First-principles data

HSE06 predicts that AuBi (10-10) (P63/mmc, No. 194) (11.9-Å-thick slab) has a density of states N(E) averaged over approximately EF ± 0.2 eV of 0.329 states/eV per atom. HSEsol gives Hf2Co2In (100) (P4/mbm, No. 127) (3.5-Å-thick slab) a density of states N(E) averaged over approximately EF ± 0.2 eV of 0.553 states/eV per atom. r2SCAN+SOC gives ordered In0.2Al0.8N (I-4, No. 82) (remark: doubtful) a hole effective mass (harmonic mean over directions) of 0.650 m_e. PBEsol predicts that Ti2Ga (Cmcm, No. 63) has a formation energy per atom of -0.39 eV atom⁻¹. In the lab, Ti2Ga (P63/mmc) shows a formation enthalpy of -117 kJ/mol (give or take 0.015, by high-temperature direct synthesis calorimetry). r2SCAN predicts that inverse Heusler Fe2CoSi (110) (F-43m, No. 216) (7.8-Å-thick slab) has a largest local magnetic moment (spin contribution) of 2.992 μB. GAM predicts that Mn2Zr3S8 (C2/m) has a largest local magnetic moment (spin contribution) of 4.462 μB. PET-OMat-S (machine-learned potential) predicts that nickel replacing copper in SrAuCuSi2 (I-4m2, No. 119) (sublattice concentration 1/5) has a substitution energy of -0.30 eV. HSE06 predicts that ordered Sn0.125Si0.875C (C2, No. 5) has a computed max. energy gap near EF of 2.339 eV and a computed HOMO-LUMO energy gap ΔEHL of 2.339 eV. r2SCAN+D3(BJ)-ATM predicts that Ti5V3Al2N6 (P3m1, No. 156) has a density of states N(E) averaged over approximately EF ± 0.4 eV of 0.517 states/eV per atom. PBEsol predicts that a neutral magnesium vacancy defect in ordered MgS0.5Te0.5 (I-42d, No. 122) (32-atom host supercell) has a computed HOMO-LUMO energy gap ΔEHL of 1.078 eV. r2SCAN predicts that NbIrIn (10-10) (P-62m, No. 189) (13.3-Å-thick slab) has a work function Φ of 4.45 eV. LDA predicts that the (110) surface of GeSi3 (I-42d) (3.9 Å film, hydrogen-capped) has a computed band-gap energy of 2.04 eV.